1. Pt5InGe [P4/mmm, tetragonal]: HSE06 DOS near E_F (about ±0.2 eV) 0.339 states/eV per atom, isotropic shear modulus μ (Hill approximation) 74.54 GPa, VRH Young's modulus 200.2 GPa, C11 287.1 GPa, C12 192.2 GPa, C13 165.6 GPa
2. ZnAl2Se2S2 [P-4, tetragonal]: HSE06 crystallographic density D_x 3.582 g cm⁻³, average nearest-neighbour interatomic distance 2.330 Å, unit cell dimension a 5.471 Å, lattice parameter c 10.57 Å, ⟨d_NN⟩ (Zn site, 4-fold coordination) 2.422 Å
3. In3AlN2As2 [Cm, monoclinic]: r2SCAN-L DOS near E_F (about ±0.2 eV) 0.130 states/eV per atom
4. Na2CdSiSeS3 [Cmc21, orthorhombic]: HSE06 energy difference ΔE with respect to the Cm ordered configuration -1.227 meV per atom
5. Ag2HfCl6 [R-3, rhombohedral]: evGW@r2SCAN calculated minimum vertical band gap 6.201 eV
6. Rb2InGaAs2O [Cm], at 2 GPa: r2SCAN (remark: doubtful) hole effective mass m_h* harmonically averaged over directions 0.428 m0
7. Co3AgAl3 [I4mm, tetragonal]: PBEsol V/N 13 Å3/atom
8. Al3Ga4N4P3 [Imm2]: rev-vdW-DF2 V/N 15 Å3/atom
9. RuGa2Al6 [P-62m, hexagonal]: HSE06 (remark: without LO-TO splitting) highest optical phonon frequency at Γ 333 cm⁻¹
10. TaSSe, sheet, +3% uniaxial strain along a shortest lattice vector, other dimensions held: PBEsol lowest zone-centre optic mode frequency (negative when imaginary) 156.6 cm⁻¹
11. Cl [Cmce, orthorhombic], at 6 GPa: PET-OMAD-S+D3(BJ) (machine-learned potential) (remark: without LO-TO splitting) highest optical phonon frequency at Γ 460 cm⁻¹ [experimental value: Cl (Cmce) at ambient pressure: highest zone-centre phonon 540 cm⁻¹ (15 K, Raman spectroscopy)]
12. TiIrSi [Pnma], +1% uniaxial strain along [001]: r2SCAN unit cell dimension a 6.249 Å, b-axis lattice constant 3.839 Å, lattice parameter c 7.280 Å, crystallographic density D_x 10.20 g cm⁻³, average nearest-neighbour interatomic distance 2.494 Å, minimum first-shell distance around Ti 2.699 Å